Computed values

Crystal, Space group, System, Method, Remark, Result, observed
WTa5Ag2, "P-4m2, no. 115", -, EAM (force field), -, bulk modulus 196 GPa, -
Ti2W7, "P-3m1, no. 164", +1.2% uniaxial strain parallel to [1-100], MACE-MPA-0 (machine-learned potential), -, "energy relative to the unstrained cell 2.112 meV/atom; uniaxial stress, positive in tension 3.485 GPa", -
SrMgPt4Sn2, R-3m, -, SevenNet-l3i5 (machine-learned potential), -, lowest optical phonon at the zone centre (negative if imaginary) 38.79 cm⁻¹, -
AgInSiSe4, I-4, -, WC, -, volume 25 Å³/atom, -
CdB2O4, "I4/m, no. 87", -, TASK, -, theoretical smallest direct gap 5.348 eV, -
YZr2Au3, "P4/mmm, no. 123", -, PET-OMAD-S (machine-learned potential), without LO-TO splitting, highest zone-center phonon 161 cm-1, -
Cr3Hf4, I4/mmm, -, optPBE-vdW, -, density of states within about 0.2 eV of the Fermi level 1.255 states/eV per atom; spin polarisation near the Fermi level -6.48 %; largest spin moment on one atom 2.129 μB, -
InSn2TaO6, "Fm-3m, no. 225", -, DFT-r2SCAN, doubtful, extinction coefficient at 589 nm 0.001, -
monoclinic AgCNS, -, +3% uniaxial strain parallel to [100], DFT-PBEsol, -, volume 17 Å³/atom, unstrained AgCNS (C2/c): volume = 17.71 Å³/atom (diffraction)
Ba6InAu, "I4/mmm, no. 139", -, PET-MAD-S 1.6 (machine-learned potential), -, shear modulus (Hill average) 6.35 GPa; Young's modulus (Hill average) 16.29 GPa; elastic constant C11 18.25 GPa; elastic constant C12 10.85 GPa; elastic constant C13 9.65 GPa; elastic constant C33 16.05 GPa, -
NiOF3, C2/m, -0.8% uniaxial strain along [010], r²SCAN+rVV10, -, volume 12 Å³/atom, -
ordered SnPb3Se3Te0.5S0.5, "Imm2, no. 44", -, DFT-HSE06, -, theoretical band gap 0.3 eV, -
Co3Pt2, "P-3m1, no. 164", biaxially strained by +1.5% in the (0001) plane, WC, -, magnetic moment 1.1 μB/atom, -
Ac2HfN2Se2, "I4/mmm, no. 139", -, mBEEF, -, onset of strong absorption (10 per μm) 2.917 eV; reflectance at 589 nm 24.15 %; refractive index at 589 nm 2.923; extinction coefficient at 589 nm 0.155; refractive index at 193 nm 2.725; extinction coefficient at 193 nm 1.902, -
Fe2Ni9As, "P4/mmm, no. 123", -, DFT-r2SCAN, -, magnetic moment 1.0 μB/atom, -
Al5NPAs3, "R3m, no. 160", at a pressure of 1.5 GPa, DFT-HSE06, -, lattice constant a 3.791 Å; lattice constant c 46.65 Å; density 3.471 g/cm³; mean distance to the nearest neighbour 2.253 Å; shortest distance from As to its first shell of neighbours 2.375 Å; longest distance from As to its first shell of neighbours 2.429 Å, -